Calculated properties

BaCa3O4 (space group C2/m) was studied in PBEsol (remark: without LO-TO splitting), where its maximum zone-center phonon frequency (no LO-TO splitting) equals 465 cm⁻¹.
InGa3Te4 (space group P3m1) was studied in PET-OMat-S+D3(BJ) (machine-learned potential) (remark: without LO-TO splitting), where its maximum zone-center phonon frequency (no LO-TO splitting) equals 273 cm⁻¹.
ScFeAl2O6 (space group P-3m1) was studied in PET-OMat-S (machine-learned potential) (remark: not the ground state; without LO-TO splitting), where its maximum zone-center phonon frequency (no LO-TO splitting) equals 732 cm⁻¹.
Within PET-OMat-S (machine-learned potential), LaYTi2O6 (space group P4/mmm) (remark: without LO-TO splitting) is found to have a maximum zone-center phonon frequency (no LO-TO splitting) of 679 cm⁻¹.
Within Stillinger-Weber (force field), HgZn7S6Te2 (space group P3m1) (remark: without LO-TO splitting) is found to have a maximum zone-center phonon frequency (no LO-TO splitting) of 446 cm⁻¹.
tetragonal tungsten trioxide (space group P4/nmm) was studied in PBE (remark: without LO-TO splitting), where its maximum zone-center phonon frequency (no LO-TO splitting) equals 1011 cm⁻¹.
NaSbTe2 (space group R-3m) (under uniaxial strain of +3.6% in the [0001] direction) was studied in PBE+D3(BJ) (remark: doubtful; without LO-TO splitting), where its maximum zone-center phonon frequency (no LO-TO splitting) equals 254 cm⁻¹.
zincblende cadmium oxide (biaxially strained by -1% in the (110) plane) was studied in MACE-MPA-0 (machine-learned potential) (remark: without LO-TO splitting), where its maximum zone-center phonon frequency (no LO-TO splitting) equals 320 cm⁻¹. When unstrained CdO (rocksalt, Fm-3m) is measured, the highest zone-centre phonon is 262 cm⁻¹ (infrared measurements).
GaAl3As2Sb2 (space group P3m1) was studied in SevenNet-0 (machine-learned potential) (remark: without LO-TO splitting), where its maximum zone-center phonon frequency (no LO-TO splitting) equals 316 cm⁻¹.
PbRu2NbO6 (space group P4/mmm) was studied in PBEsol (remark: without LO-TO splitting), where its maximum zone-center phonon frequency (no LO-TO splitting) equals 734 cm⁻¹.
Within PBEsol, Mg4SnN4 (space group P-43m) (remark: without LO-TO splitting) is found to have a maximum zone-center phonon frequency (no LO-TO splitting) of 607 cm⁻¹.
Within rigid-ion Morse (force field), GeTi3O8 (space group P312) (under uniaxial strain of -4.5% in the [0001] direction) (remark: without LO-TO splitting) is found to have a maximum zone-center phonon frequency (no LO-TO splitting) of 1053 cm⁻¹.